Compound & Space group & System & Theory & Calculated band gap [eV] & measured \\
\hline
trigonal NiLaO$_6$I & No. 149 & - & HSE06 hybrid DFT & 4.14 & - \\
CsNa2Bi & P-3m1 & (10-11) surface, 8.9 Å film & sX-LDA & 0.23 & - \\
tetragonal Al$_2$SbBi(110) surface & No. 122 & film thickness 8.8 Å & TASK & 1.31 & - \\
tetragonal RuOs$_3$Ti$_4$Hf$_8$ & No. 139 & - & r2SCAN meta-GGA & 0.00 & - \\
delafossite ScCuO2 & R-3m & - & HISS & 4.29 & optical gap 3.88 eV (3-layer polytype, powder, UV-vis absorption spectra) \\
trigonal In$_2$Hf$_4$BN & No. 164 & - & optB88-vdW & 0.00 & - \\
cubic TaHf & No. 221 & - & LDA (VWN) & 0.00 & - \\
hexagonal In$_3$Ti$_4$(10$\bar{1}$0) surface & No. 176 & film thickness 13.8 Å & r2SCAN meta-GGA & 0.00 & - \\
hexagonal CuAuY$_2$Si$_2$(11$\bar{2}$0) surface & No. 187 & film thickness 8.3 Å & HSE12 & 0.00 & - \\
tetragonal Pt$_2$TiMgSr & No. 119 & - & HSE06 hybrid DFT & 0.00 & - \\
Mg4Cu2Zn & R-3m & (0001) surface, 7.0 Å film & HSE06 hybrid DFT & 0.00 & - \\
rhombohedral In$_4$CdSb$_4$S & No. 160 & - & HSEsol & 0.16 & - \\
monoclinic InScLa$_2$O$_6$(010) surface & No. 14 & film thickness 5.7 Å & DFT (PBEsol) & 2.98 & - \\
tetragonal AlZnBaSi$_2$(100) surface & No. 119 & film thickness 8.9 Å & DFT-LDA & 0.00 & - \\
rhombohedral Bi$_3$Pt$_4$SbAs$_4$ & No. 146 & - & HSE06 hybrid DFT & 0.00 & - \\
hexagonal NaRbCsAs & No. 186 & - & GW (G0W0 from r²SCAN) & 0.78 & - \\
Mo2Rh2Pt5 & C2/m & (001) surface, 15.6 Å film & HSE12s & 0.00 & - \\
tetragonal GaPtCoTi(100) surface & No. 119 & film thickness 5.8 Å & DFT-LDA & 0.00 & - \\
InPt$_5$ & - & thin (010)-oriented layer, parent-cubic {110} orientation, thickness of about 8 Å, with replacement of the outermost platinum by gold & HISS & 0.00 & - \\
orthorhombic TeO$_2$(010) surface & No. 43 & film thickness 10.6 Å & r²SCAN+D4 & 3.53 & bulk TeO2 (α, P41212): optical gap 3.75 eV \\
tetragonal Y$_2$Sb(100) surface & No. 129 & film thickness 11.0 Å & HISS+SOC & 0.00 & - \\
tetragonal In$_3$HfSc$_2$(101) surface & No. 123 & film thickness 9.2 Å & r2SCAN meta-GGA & 0.00 & - \\
MgPdF4 & - & (010) film, about 13 Å thick ({110} on the underlying tetragonal axes), with H for the outermost F & HSE06 hybrid DFT & 0.00 & - \\
tetragonal Ir$_2$TiCaGe(100) surface & No. 119 & film thickness 6.0 Å & HSE06 hybrid DFT & 0.00 & - \\